First-principles data

formula & symmetry & system & functional & remark & result & observed \\
\hline
Cs3InAs2 & Ibam & (010) surface & r²SCAN+rVV10 & - & ionization potential 2.0 eV & - \\
Bi2SbTe3 & P-3m1, trigonal & - & r²SCAN+D4 & - & equilibrium crystal shape (ECS) elongation 1; degree of flatness of the equilibrium particle shape 3.33; area fraction of the dominant facet family in the Wulff shape 61 %; Wulff-averaged surface energy 0.25 J m-2; formation energy of a 5 nm nanoparticle -0.126 eV/atom; ECS sphericity 0.72 & - \\
K4CdP2 & R-3m, rhombohedral & - & r2SCAN meta-GGA & - & cell volume per atom 36 Å^3/atom & - \\
La3HgN & C2/m, monoclinic & - & r2SCAN meta-GGA & - & calculated density 7.88 g cm⁻³; decomposition energy (negative if stable) -64 meV/atom; cohesive energy 4.35 eV/atom; total density of states (TDOS) at EF 0.44 per eV per atom & - \\
(011) ScCoAl surface & Cmcm, orthorhombic & - & r2SCAN meta-GGA & - & specific surface energy 1.8 J m-2 & - \\
Hf3CN2 & Immm, orthorhombic & Ta at infinite dilution & r2SCAN meta-GGA & - & dissolution energy of tantalum -0.62 eV; solution energy of Ta referenced to its chemical potential at saturation 0.40 eV; change in crystal volume on incorporating a single tantalum impurity -2.2 Å³ & - \\
(10-11) SrBi3Fe3TiO12 surface & R3, rhombohedral & - & r²SCAN+U & - & specific surface energy 1.1 J m-2 & - \\
antimony oxysulfide & P4/nmm, tetragonal & - & r²SCAN+D4 & - & enthalpy of formation -0.6 eV/atom & - \\
(11-2) Cs24Pr7AlO24 surface & Cm, monoclinic & - & r2SCAN meta-GGA & perhaps lowered by a distortion & specific surface energy 0.2 J m-2 & - \\
KLaSiS4 & P21, monoclinic & - & G₀W₀@r²SCAN (with r²SCAN's spin-orbit coupling added) & - & computed minimum direct band gap (G0W0+SOC) 4.64 eV; computed energy difference between the lowest direct and fundamental quasiparticle gaps (G₀W₀ including spin–orbit coupling) 0.05 eV & - \\
beta-K2SO4-type dibarium silicate & - & - & r2SCAN meta-GGA & - & electron polaron level below the CBM 1.40 eV; self-trapping energy of the electron polaron 0.21 eV & - \\
(100) Zr2Se surface & Pnnm, orthorhombic & - & r²SCAN+rVV10 & - & specific surface energy 1.4 J m-2 & - \\
SrZr3O & Cmcm, orthorhombic & - & r2SCAN meta-GGA & the magnetic order is undecided & maximum magnetic moment on an individual atom 0.04 Bohr magnetons; saturation magnetization 0.02 T; abs(P(EF)) 24 % & - \\
barium hypomanganate & R-3m, rhombohedral & neutral point defect V_Mn & r²SCAN+U & - & total magnetic moment change ΔM upon vacancy formation 1 Bohr magnetons & - \\
AsS2 & P21 & Si on As's site & r²SCAN+rVV10, against HSE06's band edges & - & donor CTL below the CB minimum 1.14 eV; EA − EV 0.92 eV; trap depth of the deepest defect level, relative to the nearest band edge 0.92 eV & - \\
Cu2GeTeSe2 & Imm2, orthorhombic & neutral point defect V_Cu, Cu-rich chemical potentials & r2SCAN meta-GGA & - & ΔEf 0.3 eV & - \\
CaCu6In6 & Immm, orthorhombic & - & r2SCAN meta-GGA & - & compression modulus 90 GPa & - \\
Ta8Fe & I4/mmm & - & r2SCAN meta-GGA & - & shear modulus G 51 GPa; Young's modulus E 142 GPa & - \\
Sr2GaSbO6 & I4/m, tetragonal & - & HSE06 hybrid DFT & - & computed electronic band gap 3.3 eV & band gap = 3.52 eV (powder, 295 K, diffuse reflectance) \\
La3IrCu5 & P-6m2, hexagonal & - & r2SCAN meta-GGA & - & computed electronic band gap 0.0 eV & - \\
MgHgZn2Se4 & I-4, tetragonal & - & r²SCAN+rVV10 & - & donor level depth EC − ED (hydrogenic model) 15.5 meV; orbit radius of a donor electron in the hydrogenic model 42.9 angstrom; ε_static (point-charge screening) 10.8 & - \\
Ta3V7Si6 & Cm, monoclinic & - & DFT (PBEsol) & - & calculated density 8.16 g cm⁻³; decomposition energy (negative if stable) 31 meV/atom; total density of states (TDOS) at EF 0.54 per eV per atom & - \\
(H3O)4HfRuF12 & P-1, triclinic & - & r²SCAN+rVV10 & - & enthalpy of formation -1.9 eV/atom & - \\
(100) PbSn3 surface & P-4m2, tetragonal & - & r2SCAN meta-GGA & - & specific surface energy 0.6 J m-2 & - \\
AgMg2AlTe4 & I-42m, tetragonal & - & HSE06 with spin-orbit coupling where it matters, at 300 K & - & hole density-of-states effective mass (HSE06) 0.74 m₀ & - \\
MgSnP2 & I-42d, tetragonal & - & an optimally tuned hybrid (PBE-based) & - & tuned short-range exact-exchange admixture 23.6 %; position variance ⟨r²⟩ − ⟨r⟩² of the tuning Wannier function 2.93 Å² & - \\
(30-31) SrCo2Al9 surface & P6/mmm, hexagonal & spin-restricted & r2SCAN meta-GGA & - & specific surface energy 1.5 J m-2 & - \\
C40 NbSi2 & P6222 & (10-11) surface & r2SCAN meta-GGA & on (10−11), next to Si & energy barrier for dissociating gaseous H2O on the surface (r²SCAN) 0.14 eV; r2SCAN H2O* dissociation barrier 0.43 eV; r²SCAN transition state energy for dissociative chemisorption of H2O 0.136 eV & - \\
platinum dibismuthide & Pbca, orthorhombic & - & r2SCAN meta-GGA & - & calculated density 12.91 g cm⁻³; decomposition energy (negative if stable) -70 meV/atom; cohesive energy 3.69 eV/atom; total density of states (TDOS) at EF 0.23 per eV per atom & density = 13.34 g/cm³ (pararammelsbergite, 298 K) \\
(011) orthorhombic heptachromium tricarbide surface & - & spin-restricted & DFT (PBEsol) & - & work function Φ 4.2 eV & - \\
Ca16PN8F7 & P-1 & - & HSE06 hybrid DFT & - & enthalpy of formation -1.8 eV/atom & - \\
ordered GeTe0.5Se0.5 & Pmc21, orthorhombic & - & HSE06 hybrid DFT & - & computed electronic band gap 1.1 eV & - \\